Computed values

We ran DFT-HSE06 on triclinic Ag<sub>2</sub>Te<sub>4</sub>O<sub>11</sub> [P-1] and found that its theoretical least direct gap is 3.04 eV, its density is 6.60 g/cm³ and its energy above competing phases is 12 meV/atom. When tetragonal ordered Mg<sub>0.75</sub>Zn<sub>0.25</sub>Te [I-42m] is calculated with DFT-HSE06, the theoretical least direct gap is 2.98 eV and the theoretical band gap with spin-orbit coupling is 2.69 eV. When pyrochlore Gd<sub>2</sub>Mo<sub>2</sub>O<sub>7</sub> is calculated with r2SCANh, the theoretical least direct gap is 0.88 eV, the density is 7.43 g/cm³ and the energy above competing phases is 14 meV/atom. When cubic K<sub>3</sub>BiTe<sub>3</sub> [P2<sub>1</sub>3] is calculated with HSE06+D3, the theoretical least direct gap is 2.16 eV, the theoretical band gap with spin-orbit coupling is 1.65 eV, the density is 4.71 g/cm³ and the energy above competing phases is 7 meV/atom. We ran DFT-HSE06 on monoclinic Al<sub>2</sub>Ge<sub>2</sub>O<sub>7</sub> [C2/c] and found that its theoretical least direct gap is 5.62 eV. When alpha-Li<sub>2</sub>IrO<sub>3</sub> [C2/m] is calculated with DFT-r2SCAN, the theoretical least direct gap is 0.49 eV. Experiment gives it a band gap of 0.34 eV (optical conductivity onset). When trigonal MgSb<sub>4</sub>Te<sub>7</sub> [P-3m1] is calculated with DFT-HSE06, the theoretical least direct gap is 0.42 eV and the theoretical band gap with spin-orbit coupling is 0.07 eV. When triclinic Sr<sub>4</sub>BiV<sub>6</sub>MoO<sub>22</sub> [P1] is calculated with DFT-HSE06, the theoretical least direct gap is 2.10 eV. When hexagonal Rb<sub>3</sub>OI [P6<sub>3</sub>/mmc] is calculated with DFT-HSE06, the theoretical least direct gap is 1.87 eV. We ran DFT-HSE06 on monoclinic ordered Sr<sub>0.5</sub>Ca<sub>0.5</sub>O<sub>2</sub> [C2/m] and found that its theoretical least direct gap is 4.90 eV and its theoretical band gap with spin-orbit coupling is 4.90 eV. We ran DFT-HSE06 on triclinic Lu<sub>5</sub>C<sub>2</sub>Cl<sub>9</sub> [P-1] and found that its theoretical least direct gap is 2.91 eV. When tetragonal MgGa<sub>2</sub>SiN<sub>4</sub> [I-42m] is calculated with DFT-HSE06, the theoretical least direct gap is 4.37 eV and the theoretical band gap with spin-orbit coupling is 4.19 eV. When rhombohedral Cs<sub>2</sub>GeTe<sub>3</sub>O<sub>12</sub> [R-3m] is calculated with DFT-HSE06, the theoretical least direct gap is 2.76 eV, the theoretical band gap with spin-orbit coupling is 2.46 eV, the density is 5.99 g/cm³ and the energy above competing phases is -55 meV/atom. We ran DFT-HSE06 on orthorhombic TlMgCl<sub>3</sub> [Pnma] and found that its theoretical least direct gap is 5.30 eV. When orthorhombic PbAl<sub>2</sub>O<sub>4</sub> [Ama2] is calculated with DFT-HSE06, the theoretical least direct gap is 5.32 eV, the density is 5.38 g/cm³ and the energy above competing phases is -5 meV/atom. Experiment gives PbAl2O4 (P21) a density of 5640 kg/m³, or 5.64 g/cm³. When monoclinic K<sub>2</sub>AuI [P2<sub>1</sub>/m] is calculated with DFT-HSE06, the theoretical least direct gap is 1.71 eV and the theoretical band gap with spin-orbit coupling is 1.42 eV. We ran DFT-HSE06 on stannite Cu2ZnSiTe4 [I-42m] and found that its theoretical least direct gap is 1.16 eV. Experimentally, it has a band gap of 1.47 eV (stannite, 300 K, direct). When RbPaF6 [Cmme] is calculated with DFT-HSE06, the theoretical least direct gap is 6.38 eV. When orthorhombic Cu<sub>2</sub>CdSiS<sub>4</sub> [Pmn2<sub>1</sub>] is calculated with HSE06+D3, the theoretical least direct gap is 2.49 eV, the theoretical band gap with spin-orbit coupling is 2.49 eV, the density is 4.41 g/cm³ and the energy above competing phases is -31 meV/atom. In the lab, Cu2CdSiS4 (Pmn21) shows a band gap of 2.45 eV (orthorhombic) and a density of 4.27 g/cm³ (orthorhombic, X-ray density). We ran HSE06+D3 on AgC4N3 [Ima2] and found that its theoretical least direct gap is 4.89 eV, its theoretical band gap with spin-orbit coupling is 4.83 eV, its density is 2.66 g/cm³ and its energy above competing phases is 572 meV/atom. When monoclinic Bi<sub>4</sub>MgO<sub>9</sub> [P2/c] is calculated with DFT-HSE06, the theoretical least direct gap is 2.56 eV and the theoretical band gap with spin-orbit coupling is 2.39 eV. We ran DFT-HSE06 on hexagonal KZnP [P6<sub>3</sub>/mmc] and found that its theoretical least direct gap is 1.68 eV. We ran DFT-HSE06 on trigonal CaSb<sub>4</sub>Te<sub>7</sub> [P-3m1] and found that its theoretical least direct gap is 0.61 eV and its theoretical band gap with spin-orbit coupling is 0.16 eV. When orthorhombic PbTi<sub>2</sub>O<sub>5</sub> [Pmmn] is calculated with DFT-HSE06, the theoretical least direct gap is 3.98 eV and the theoretical band gap with spin-orbit coupling is 3.74 eV.